Simulation summary

AM05 run on ordered Hg0.25Mg0.75S0.5Se0.5 in No. 35 (remark: doubtful) finished: direction-averaged hole mass m_h (harmonic mean) = 0.462 m0
r2SCAN run on CrF12PtRb4 in No. 166, on the lattice of K4CrPtF12 finished: largest atomic spin magnetic moment = 1.627 μ_B
PBEsol run on GeO8Ti3 in No. 12 finished: conduction-band effective mass = 0.77 m0
B3LYP run on Ba2O6ScTa in No. 25, -1.5% uniaxial strain along [100] finished: computed band gap = 3.13 eV; vs experimental value: unstrained Ba2O6ScTa (Fm-3m): band gap = 4.66 eV (powder, diffuse reflectance)